Simulation summary

[MACE-MPA-0 (machine-learned potential)] GeSiCSn (Pmn21), -2% uniaxial strain along [001]: V/N = 18.7 Å³/atom
[PBE] tetragonal Ba2ZrTiO6 (P4mm, no. 99): V/N = 14.1 Å³/atom
[PBEsol] orthorhombic Ti4Si3Ge (Fmmm, no. 69), +1.2% axial strain in the [001] direction: V/N = 14.6 Å³/atom
[PBE] rock salt CuO: V/N = 9.6 Å³/atom [experimental value: CuO (C2/c): volume 10.13 Å³/atom (diffraction)]
[rev-vdW-DF2] orthorhombic NbW3S8 (Imm2, no. 44), -2% (010) biaxial strain: V/N = 17.6 Å³/atom
[SevenNet-0+D3(BJ) (machine-learned potential)] HfGe2SiO8 (C2/m): V/N = 9.8 Å³/atom
[PET-MAD-S 1.6+D3(BJ) (machine-learned potential)] orthorhombic MoW3S8 (Imm2, no. 44), -2% (010) biaxial strain: V/N = 17.3 Å³/atom
[PBE+D3(BJ)] NbCl4 (C2/m), at 0.5 GPa: V/N = 23.7 Å³/atom [experimental value: NbCl4 (C2/m) at ambient pressure: volume 24.57 Å³/atom (diffraction)]
[LDA] rock salt CdS: V/N = 19.0 Å³/atom [experimental value: CdS (F-43m): volume 24.81 Å³/atom (diffraction)]
[PBE] orthorhombic Sc2InN3 (Immm, no. 71), -3% axial strain in the [010] direction: V/N = 11.9 Å³/atom
[PBEsol] NaSr2OsS6 (Fm-3m), at 6 GPa: V/N = 20.2 Å³/atom
[PET-MAD-S 1.6 (machine-learned potential)] cubic BaSnO3: V/N = 14.1 Å³/atom [experimental value: volume 13.87 Å³/atom (diffraction)]
[LDA] PtPdNi2Ge4 (Pm): V/N = 14.4 Å³/atom
[PBE] tetragonal InAl2Bi3 (I-4m2, no. 119): V/N = 35.5 Å³/atom
[SevenNet-l3i5 (machine-learned potential)] In2GaP2Sb (P3m1): V/N = 27.6 Å³/atom
[rigid-ion Morse (force field)] MgZnO2 (Ama2): V/N = 12.4 Å³/atom
[PBEsol] rhombohedral MgCdSn2O6 (R3, no. 146), -2% (0001) biaxial strain: V/N = 11.9 Å³/atom
[PBE+D3(BJ)] NbPI (P-6m2): V/N = 21.7 Å³/atom
[MACE-MPA-0 (machine-learned potential)] Ga4NAs3 (R3m): V/N = 20.7 Å³/atom
[PET-OMat-S (machine-learned potential)] rhombohedral BiSb (R3m, no. 160): V/N = 34.3 Å³/atom
[PBEsol] AlB2-type YB2 (P6/mmm, no. 191), -2% axial strain in the [11-20] direction: V/N = 11.7 Å³/atom [experimental value: unstrained YB2 (P6/mmm): volume 11.98 Å³/atom (diffraction)]
[SevenNet-l3i5 (machine-learned potential)] trigonal Hf3W3Zr2C4 (P3m1, no. 156): V/N = 15.5 Å³/atom
[PBE+D3(BJ)] trigonal ReSTe (P-3m1, no. 164): V/N = 19.8 Å³/atom [experimental value: ReSTe (F-43m): volume 21.11 Å³/atom (296 K, diffraction)]
[MACE-MPA-0 (machine-learned potential)] tetragonal Sr2TiRuO6 (I4/m, no. 87), -1.2% (100) biaxial strain: V/N = 12.3 Å³/atom